cubic Li4ClF3 (space group Pm-3m, no. 221) by LDA => cell volume per atom 9.9 Å3/atom
cubic Nb3Sb (space group Pm-3n, no. 223), under 3 GPa by LDA => cell volume per atom 17.5 Å3/atom; vs observed: Nb3Sb (Pm-3n) at ambient pressure: volume = 18.19 Å³/atom (diffraction)
tetragonal rubidium azide (RbN3) (space group P4/mmm, no. 123), under biaxial strain of +3% in the (100) plane by PBEsol0 => calculated Eg^dir 5.551 eV
rhombohedral InAlO3 (space group R3m, no. 160) by PBEsol => CBM effective mass 0.26 m_e
2H-SiC (space group P63mc), +2.4% uniaxial strain along [0001] by PBE0@PBE => calculated Eg^dir 5.897 eV; vs observed: unstrained SiC (cubic, F-43m): smallest direct gap = 6.0 eV (300 K)
diamond cubic Si (space group Fd-3m) by LDA => bulk modulus B 97 GPa; vs observed: bulk modulus = 98.8 GPa (isothermal)
cubic aluminum arsenide, uniaxial strain ε = -3.6% along [110] by PBEsol => calculated VBM–CBM gap 1.00 eV; vs observed: unstrained AlAs (zincblende, F-43m): band gap = 2.15 eV (300 K, indirect)
ScInN2 (space group P-4m2), +2.4% uniaxial strain along [001] by r²SCANh => calculated Eg^dir 2.932 eV
trigonal InGaAlN3 (space group P3m1, no. 156), under biaxial strain of -2.4% in the (0001) plane by GW (G₀W₀@PBE) => calculated Eg^dir 1.595 eV
bromellite (beryllia) by PBEsol => hole conductivity effective mass (directional harmonic mean) 1.027 m_e
orthorhombic MoW2 (space group Immm, no. 71) by r2SCAN => crystal density 15.80 g/cm³, average distance from each atom to its closest neighbor 2.641 angstrom, a-axis length 2.656 angstrom, cell parameter along the b axis 4.614 angstrom, length of lattice vector c 7.954 angstrom, mean distance d_avg of the 12 nearest atoms from the W site 2.866 angstrom
ZrSiC2 (space group P3m1), -4.5% biaxial strain in the (0001) plane by PBE => elastic strain energy 44.45 meV atom⁻¹, mean in-plane stress (negative in compression) -12.65 GPa
rock-salt titanium monocarbide (space group Fm-3m, no. 225) by PBEsol => VRH Poisson's ratio 0.216, longitudinal acoustic velocity (polycrystalline average) 10.13 km/s, transverse sound velocity vt of the polycrystalline aggregate 6.094 km/s, Debye temperature from elastic wave velocities 934.4 K; vs observed: Poisson's ratio = 0.19 (ceramic, 298 K, hot-pressed, pulse echo overlap), longitudinal speed of sound = 10.09 km/s (ceramic, 96% dense, pulse-echo ultrasonic), transverse speed of sound = 6.1 km/s (ceramic, 96% dense, pulse-echo ultrasonic), Debye temperature = 916 K (single crystal)
trigonal TaVC2 (space group P-3m1, no. 164) by MACE-MPA-0 (machine-learned potential) => G_VRH 165.6 GPa, polycrystalline Young's modulus (Hill) 424.6 GPa, elastic tensor component C11 515.9 GPa, elastic tensor component C12 187.7 GPa, elastic tensor component C13 229.9 GPa, elastic tensor component C33 611.5 GPa
rhombohedral Al2NP (space group R3m, no. 160) by PBEsol => elastic tensor component C44 48.50 GPa, VRH Poisson's ratio 0.294, empirical Vickers hardness estimate 8.129 GPa, longitudinal acoustic velocity (polycrystalline average) 8.198 km/s, transverse sound velocity vt of the polycrystalline aggregate 4.427 km/s, Debye temperature from elastic wave velocities 597.1 K
antifluorite magnesium silicide, +1% equibiaxial strain in (110), other strain components zero by HSE06 => calculated Eg^dir 2.409 eV; vs observed: unstrained Mg2Si (antifluorite, Fm-3m): smallest direct gap = 2.27 eV (E0 transition at k = 0, tentative assignment, electroreflectance)